First-principles data

CeTcSi (Pnma) / r2SCAN / interband ε$_2$ averaged over 800–2500 nm: 40
BiCuOSe (P4/nmm) / r2SCAN / mean atoms-in-molecules (AIM) charge on Bi: 1.77 e / mean atoms-in-molecules (AIM) charge on Cu: 0.38 e / mean atoms-in-molecules (AIM) charge on O: -1.24 e / mean atoms-in-molecules (AIM) charge on Se: -0.91 e
CoMn$_2$V$_3$(PO$_4$)$_6$ (P1) / r²SCAN+U / K/G: 2.49 / v$_l$: 7.77 km s⁻¹ / v$_t$: 3.97 km s⁻¹ / v$_m$: 4.45 km s⁻¹ / Debye temperature T$_D$: 577 K / minimum phonon thermal conductivity: 1.7 W m-1 K-1
Cu2FeSnS4 (P-42m) / r2SCAN / Fermi-level density of states: 0.013 per eV per atom
Tm2Cu2O5 (Pna21) / r²SCAN+U / cell volume per atom: 12.5 A^3/atom; vs expt.: volume 12.75 Å³/atom (diffraction)
ScNiRuSn (F$\bar{4}$3m) / r2SCAN / logarithmic derivative of the magnetic moment with respect to volume: 2.11 / bulk modulus −V(∂P/∂V): 155 GPa
PuSn$_2$Sb (P4/mmm) / r²SCAN+rVV10 / magnetization M: 0.00 μ_B/atom
RuBi$_4$I$_2$ (I4/m) / r²SCAN+rVV10 / cell volume per atom: 34.3 A^3/atom
C2H4O (P21/c) / r²SCAN+rVV10 shifted to the HSE06 gap / direct-transition absorption onset at α = 1 × 10⁴ cm⁻¹: 7.66 eV / calculated onset energy in excess of the band gap E$_g$: 0.27 eV / direct-transition absorption onset at α = 10 × 10⁴ cm⁻¹: 8.10 eV / α at 589 nm (direct transitions only): 0.00 per μm / photovoltaic efficiency limit of a 0.5 μm film from direct optical transitions: 0.0 %
Tb$_3$Si$_2$S$_8$I (C2/c) / r²SCAN shifted to the HSE06 gap / n(0): 2.46 / clamped-ion dielectric permittivity ε(∞): 6.03 / refractive index n (λ = 589 nm): 2.58 / long-wavelength birefringence: 0.009 / birefringence at a wavelength of 589 nm: 0.014 / Abbe coefficient: 16
Ce$_2$Ir$_5$B$_2$ (R$\bar{3}$m) / r2SCAN / saturation magnetisation μ_0M_s: 0.074 T / spin polarization ratio at the Fermi level: 8 %
Li$_2$MnGeBr$_6$ (R3) / r²SCAN+U+rVV10 shifted to the HSE06 gap / n(0): 2.12 / clamped-ion dielectric permittivity ε(∞): 4.48 / refractive index n (λ = 589 nm): 2.21 / long-wavelength birefringence: 0.001 / birefringence at a wavelength of 589 nm: 0.004 / Abbe coefficient: 16
K$_3$Sc$_2$PuS$_6$ (C2/m) / r2SCAN / magnetization M: 0.00 μ_B/atom
CsPbAs (R3m) / r²SCAN+rVV10 / energy separation between the two highest valence bands: 0.70 eV
YCuS$_2$ (P2$_1$/c) / r2SCAN / cell volume per atom: 18.6 A^3/atom; vs expt.: YCuS2 (Pnma): volume 21.06 Å³/atom (diffraction)
Ca$_3$BiP (P4/mbm) / r²SCAN+rVV10 / heat of formation: -1.20 eV/atom
La3Ir4Al7 (C2/m) / r2SCAN / unscreened Drude plasma energy: 3.32 eV / minimum unscreened plasma energy over polarizations: 2.17 eV / lowest-energy plasmon: 15.02 eV / plasmonic quality factor −ε$_1$/ε$_2$ at 633 nm: 0.15 / α$_s$ (opaque sample): 39 % / fraction of daylight transmitted by a 10-nm-thick film: 23 %
Zr$_3$SnO$_4$F$_6$ (Fm$\bar{3}$m) / r2SCAN / cell volume per atom: 11.6 A^3/atom
Na3AlH6 (P21/c) / r2SCAN / C44: 26.2 GPa / C55: 24.7 GPa / C66: 19.7 GPa / C15: 2.0 GPa / C25: 5.4 GPa / C35: -8.1 GPa
Ca2Ni2Al (Immm) / r2SCAN / G-modulus: 30.7 GPa / elastic modulus: 77.9 GPa / lateral contraction ratio ν: 0.27 / theoretical density: 3.79 g/cm³ / bulk modulus −V(∂P/∂V): 55.2 GPa / elastic anisotropy (universal index): 0.24
Pb$_2$CdNpO$_6$ (P2$_1$/c) / r²SCAN+U / heat of formation: -1.99 eV/atom
Y3Co7B2 (R-3m) / r2SCAN / orbital-resolved DOS at E$_F$ for Y 4d (eV⁻¹ per Y atom): 0.21 / orbital-resolved DOS at E$_F$ for Co 3d (eV⁻¹ per Co atom): 0.40 / orbital-resolved DOS at E$_F$ for B 2p (eV⁻¹ per B atom): 0.099
Ca$_2$YAgTe$_4$ (P2/m) / r²SCAN+rVV10 / K$_0$: 48 GPa
YTaC$_2$ (Pnma) / r2SCAN / mean Y Bader volume: 13.3 Å^3 / mean Ta Bader volume: 12.2 Å^3 / mean C Bader volume: 15.0 Å^3
ScCu$_4$Sn (F$\bar{4}$3m) / r2SCAN / mean atoms-in-molecules (AIM) charge on Sc: 1.54 e / mean atoms-in-molecules (AIM) charge on Cu: -0.34 e / mean atoms-in-molecules (AIM) charge on Sn: -0.19 e
BaBiBS$_4$ (C2/m) / r2SCAN / mean Ba Bader volume: 27.1 Å^3 / mean Bi Bader volume: 25.3 Å^3 / mean B Bader volume: 4.0 Å^3 / mean S Bader volume: 30.6 Å^3
LaSiTe$_3$ (P2$_1$/c) / r²SCAN+rVV10 / electric field gradient V$_{zz}$ at La: -5.11 ×10²¹ V/m² / quadrupole asymmetry parameter for lanthanum: 0.90 / absolute value of the nuclear quadrupole coupling constant of lanthanum: 25.5 MHz / highest La NQR frequency: 4.98 MHz / electric field gradient V$_{zz}$ at Si: -2.89 ×10²¹ V/m² / quadrupole asymmetry parameter for silicon: 0.34
Ca4MgGa3 (P4/mmm) / r2SCAN / absorptive part of the interband relative permittivity at 0.5 eV: 62 / absorptive part of the interband relative permittivity at 0.75 eV: 29 / absorptive part of the interband relative permittivity at 1 eV: 18 / absorptive part of the interband relative permittivity at 1.25 eV: 14 / absorptive part of the interband relative permittivity at 1.5 eV: 16 / absorptive part of the interband relative permittivity at 2 eV: 14
C$_{20}$H$_{16}$N$_2$ (P2$_1$) / r²SCAN+rVV10 / cell volume per atom: 9.5 A^3/atom
Cu$_2$CdSn$_3$S$_8$ (R$\bar{3}$m) / r2SCAN / number of electrons in occupied 5p states per Sn atom: 2.0 / number of electrons in occupied 3p states per S atom: 4.7 / band center ε_3p − E$_{VBM}$ of occupied S states: -2.93 eV
LaCoGe2 (Cmmm) / r2SCAN / number of electrons in occupied 4s states per Ge atom: 1.4 / centroid of the occupied Ge 4s PDOS (E$_F$ = 0): -8.82 eV / number of electrons in occupied 4p states per Ge atom: 2.8 / centroid of the occupied Ge 4p PDOS (E$_F$ = 0): -3.08 eV
PdAu4Zn (C2/m) / r2SCAN / C46: -13.8 GPa